First-principles data

formula, space group, case, theory, result, measured
FrSnBr3, Pm-3m, "neutral Fr vacancy, 35-atom cell", HSE, theoretical max. energy gap near E_F 0.943 eV; theoretical electronic gap between occupied and empty levels 0.000 eV, -
AlTa2O6, "P42/mnm, #136", -, MACE-MPA-0 (machine-learned potential), average volume per atom 10.9 Å3/atom, -
AuRbK2Br2, "Imm2, #44", -, BEEF-vdW, energy relative to the composition-weighted average of Rb3AuBr2 and K3AuBr2 in their Immm forms 3.701 meV/atom, -
MoTe2, P63mc, -, HSE, theoretical minimum direct energy gap 1.446 eV, "MoTe2 (P63/mmc): smallest direct gap = 1.06 eV (roughly, as the A exciton's energy, at an unstated temperature, by spectroscopic ellipsometry, on exfoliated multilayer flakes)"